{"compound": "Ga2Al2As3Sb", "space_group": "P3m1", "system": "Si substituting for Al (site 2 of 2), 1 in 8", "method": "rVV10", "remark": "doubtful: it includes the strain energy of another functional's geometry", "ΔE_sub [eV]": 1.6}
{"compound": "CoPdPt₂Se₆ (cobalt palladium platinum selenide)", "space_group": "R-3, #148", "method": "DFT (r2SCAN)", "θD^el [K]": 198.7}
{"compound": "Ba₂GeO₂S₂", "space_group": "P2₁/m, #11", "method": "DFT (PBEsol)", "remark": "doubtful", "hole effective mass (harmonic mean over directions) [m0]": 0.953}
{"compound": "vanadium diselenide (VSe₂)", "space_group": "P-6m2, #187", "system": "2D sheet, 2-layer", "method": "optB88-vdW", "calculated band-gap energy [eV]": 0.0}
{"compound": "AgCd₂AlS₄ (silver cadmium aluminum sulfide)", "space_group": "I-42m, #121", "system": "(100)-oriented surface, slab thickness = 5.7 Å", "method": "DFT (LDA)", "remark": "doubtful: it includes the strain energy of another functional's geometry", "specific surface energy [J m-2]": 0.8}
{"compound": "CaMg₂MnSe₄ (calcium magnesium manganese selenide)", "space_group": "Fmmm, #69", "system": "neutral V_Mg defect, periodic cell with 32 atoms", "method": "DFT (r2SCAN)", "average outward displacement of the defect's nearest neighbors [Å]": 0.146, "largest displacement of a host atom [Å]": 0.341}
{"compound": "melilite-type Ba₂FeGe₂O₇", "system": "Ga_Ge defect, 1-in-8 replacement", "method": "HISS", "remark": "doubtful", "calculated widest DOS gap near the Fermi level EF [eV]": 2.157}
{"compound": "cobalt tellurite (CoTeO₃)", "space_group": "Pnma, #62", "method": "N12", "remark": "not the ground state", "magnetization M [μB per atom]": 0.6}
{"compound": "USiS", "space_group": "P4/nmm", "system": "neutral H interstitial, 24-atom cell, from the pure elements", "method": "PBEsol+D4", "remark": "doubtful: it includes the strain energy of another functional's geometry", "formation energy E_f [eV]": 0.2}
{"compound": "gamma-TiAl", "space_group": "P4/mmm", "system": "Co substituting for Al, 1 in 16", "method": "PBEsol+SOC", "density of states N(E) averaged over approximately EF ± 0.4 eV [states/eV per atom]": 0.924, "M_tot per cell [μ_B]": 0.861, "largest on-site spin moment [μ_B]": 0.654, "maximum magnitude of the site-projected orbital moment [μ_B]": 0.037}
{"compound": "TiSn₂S₆ (titanium tin sulfide)", "system": "vanadium at the Sn position in a sheet, 12.5% V-doped", "method": "hybrid DFT (HSE06)", "remark": "doubtful", "calculated widest DOS gap near the Fermi level EF [eV]": 1.270}
{"compound": "CaRuPtSi₂ (calcium ruthenium platinum silicide)", "space_group": "I-4m2, #119", "system": "neutral Caᵢ defect, 25-atom supercell, elemental reference states", "method": "MACE-MPA-0 (machine-learned potential)", "formation energy E_f [eV]": 4.5}
{"compound": "HHfITe", "space_group": "R3m, #160", "method": "rVV10", "hole effective mass (harmonic mean over directions) [m0]": 0.661}
{"compound": "Ru2AuAl3", "space_group": "P4/mmm", "system": "(110) surface, 6.5 Å film", "method": "hybrid DFT (HSE06)", "electron work function [eV]": 4.8}
{"compound": "MoVS₄ (molybdenum vanadium sulfide)", "space_group": "Cm, #8", "method": "DFT (LDA)", "density of states N(E) averaged over approximately EF ± 0.2 eV [states/eV per atom]": 0.543}
{"compound": "Ta₂NbV₃N₆ (tantalum niobium vanadium nitride)", "space_group": "P-6, #174", "system": "neutral Vac_Ta defect (site 2 of 2), periodic cell with 36 atoms", "method": "PBEsol+DMFT", "largest local d moment surviving at long times in the paramagnet [μ_B]": 0.172, "maximum instantaneous local moment of a d shell [μ_B]": 1.717}
{"compound": "CaCl₂CsH", "space_group": "P4/mmm, #123", "method": "DFT (PBEsol)", "calculated band-gap energy [eV]": 3.2}
{"compound": "MgNiP (magnesium nickel phosphide)", "space_group": "P6₃/mmc, #194", "method": "MN15-L", "density of states N(E) averaged over approximately EF ± 0.4 eV [states/eV per atom]": 0.468}
{"compound": "K3BAs2", "space_group": "C2/c", "system": "(110) surface, 19.0 Å film", "method": "r2SCAN+D3(BJ)-ATM+SOC", "calculated band-gap energy [eV]": 1.6}
{"compound": "Cu4Al3", "space_group": "R3m", "method": "PET-OMat-S (machine-learned potential)", "bulk modulus B [GPa]": 113}
{"compound": "Hg₂Zn₅Se₇ (mercury zinc selenide)", "space_group": "Imm2, #44", "system": "Sb_Hg defect, 1-in-4 replacement", "method": "SG4", "calculated widest DOS gap near the Fermi level EF [eV]": 0.690, "calculated energy separation between the highest filled and lowest empty states [eV]": 0.000}
{"compound": "CuGa2AsTe2", "space_group": "I-4m2", "system": "(100) surface, 4.2 Å film", "method": "WC", "calculated band-gap energy [eV]": 0.2}
{"compound": "Cu3Au-type MnPt₃", "method": "DFT (r2SCAN)", "a-axis lattice constant [Å]": 3.909, "measured": "a = 3.89 Å"}
{"compound": "YGaF₆ (yttrium gallium fluoride)", "space_group": "Fm-3m, #225", "system": "(001)-oriented surface, slab thickness = 4.1 Å", "method": "HISS", "remark": "doubtful: it includes the strain energy of another functional's geometry", "specific surface energy [J m-2]": 0.8}
{"compound": "intermetallic Sr₂Cu₃Al₆", "space_group": "P-62m, #189", "system": "(10-10)-oriented surface, slab thickness = 20.1 Å", "method": "HSEsol+SOC", "electron work function [eV]": 2.9}
{"compound": "ordered InP₀.₇₅Sb₀.₂₅", "space_group": "P1, #1", "system": "neutral V_In defect (site 3 of 4), 32-atom supercell, elemental reference states", "method": "MS-PBEl", "remark": "doubtful: it includes the strain energy of another functional's geometry", "formation energy E_f [eV]": 2.2}
{"compound": "intermetallic PtNi₅Al₆", "space_group": "Cmmm, #65", "method": "HISS", "calculated band-gap energy [eV]": 0.0}
{"compound": "Hg4Zn2Se3Te3", "space_group": "P3m1", "system": "Ga substituting for Zn (next to 4 Se), 1 in 6", "method": "MACE-MPA-0 (machine-learned potential)", "ΔE_sub [eV]": 0.4}
{"compound": "Tl₃CdSb (thallium cadmium antimonide)", "space_group": "P2₁/m, #11", "method": "DFT (PBEsol)", "mean atomic volume [Å3/atom]": 27}
{"compound": "Mg4ZnCdO6", "space_group": "C2", "method": "DFT (PBEsol)", "bulk modulus B [GPa]": 159}
{"compound": "CsCl₂ (cesium chloride)", "space_group": "I4/mmm, #139", "system": "(110)-oriented surface, slab thickness = 10.0 Å", "method": "DFT (LDA)", "remark": "doubtful: it includes the strain energy of another functional's geometry", "specific surface energy [J m-2]": 0.1}
{"compound": "Mn2NiAl3", "space_group": "P4/mmm", "system": "(110) surface, 5.9 Å film", "method": "WC", "calculated band-gap energy [eV]": 0.0}